Simulation summary

- wurtzite BeO (P63mc), +2% uniaxial strain along [11-20]: WC calculated minimum direct band gap 7.346 eV; vs experiment: unstrained BeO (wurtzite, P63mc): band gap 10.6 eV
- Mg2ZnSe2Te (I-4m2): LMBJ calculated minimum direct band gap 2.849 eV
- LuGeNO2 (Imma), with the lattice vectors of LaGeNO2: HSE06 hybrid DFT calculated minimum direct band gap 1.911 eV
- wurtzite ZnTe (P63mc), at 1 GPa: r2SCAN meta-GGA calculated minimum direct band gap 1.936 eV; vs experiment: ZnTe (P63mc): band gap 2.3 eV (nanostructure, micro-photoluminescence of single nanowires at room temperature)